CoSr2Si2O7 (space group No. 113) by HSE06 => magnetization M 0.00 μB/atom [lab value: saturation moment per atom 0.2917 μB (single crystal, in a saturating field, 2 K, high-field magnetization up to 32 T)]
AcB6 (space group No. 65) by r2SCAN => magnetization M 0.00 μB/atom
Co2Tc4Ti5 (space group No. 63) by r2SCAN => G 100 GPa, tensile modulus 258 GPa
Nb2Y2O7 (space group No. 109) by r2SCAN => G 72 GPa, tensile modulus 190 GPa
Nb4Cu3O12 (space group No. 204) by r2SCAN (remark: the magnetic order is undecided) => highest magnetic moment on any atom 0.31 μ_B, net magnetization 0.05 T, absolute DOS spin polarization at E_F 100 %, energy gain of the FM state over the most stable alternative spin configuration 3 meV per magnetic atom
Mo2Al4O9 (space group No. 165), carriers: electrons by HSE06 with spin-orbit coupling where it matters, at 300 K (remark: without spin-orbit coupling) => density of states effective mass for electrons m_de with the HSE06 hybrid functional 8.62 m_e
Zn5Ga16Si3As24 (space group P2), (001) surface, slab: large by r2SCAN => E_ads(H) from r2SCAN -0.72 eV, E_ads(O) from r2SCAN 0.59 eV, difference in adsorption energies (H minus O) at the r²SCAN level -1.31 eV
KTh2Te2Se (space group P-3m1) by PBEsol => bulk modulus K 45 GPa
Y3NbO7 (space group C2221) by HSE06 => E_form -3.49 eV per atom
CoKO2 (space group No. 194) by r²SCAN+U => bulk modulus K 147 GPa
ThLa2RbSb2Te2 (space group No. 166) by r²SCAN+rVV10 => magnetization M 0.00 μB/atom
CsNb16V9Cr12Si6Bi2 (space group P-6m2) by r2SCAN => E_form -0.19 eV per atom
Ni9As8(110) slab (space group No. 225), without spin polarization by PBEsol => E_vac − E_F 4.67 eV
monoclinic GaTlSe2 (space group No. 15), without spin polarization by r²SCAN+rVV10 => computed lowest direct bandgap 1.63 eV
MnSiAs2O6 (space group No. 14) by r²SCAN+U => highest magnetic moment on any atom 4.10 μ_B, net magnetization 0.00 T, energy gain of the FM state over the most stable alternative spin configuration -42 meV per magnetic atom
PbTl9Au19PdAs4P16 (space group No. 6) by r2SCAN => volume 21.9 Å^3/atom
TcAl7MgAg7F32 (space group No. 1) by r2SCAN (remark: the magnetic order is undecided) => magnetization M 0.10 μB/atom
MoTe2 (space group No. 190) by r²SCAN+rVV10 => volume 26.9 Å^3/atom [lab value: MoTe2 (P63/mmc): volume 24.96 Å³/atom (diffraction)]
Cs2InAlTe4 (space group C2) by r²SCAN+rVV10 => ρ_calc 4.59 g/cm3, energy above the convex hull of competing phases 26 meV/atom, cohesive energy (E_coh) 3.18 eV per atom
Al2GaMn (space group No. 139) by r2SCAN => magnetization M 0.00 μB/atom
Sc3BiS6 (space group No. 146) by r2SCAN => magnetization M 0.00 μB/atom
Ga3InSb3As (space group No. 186) by HSE06 => volume 28.8 Å^3/atom
InCu21Rh6RuMg13(0001) slab (space group No. 146) by r2SCAN => E_ad (intact CH4, r2SCAN) -0.16 eV
Ba3Ti3O12B2 (space group No. 189) by HSE06 => computed energy band gap 3.76 eV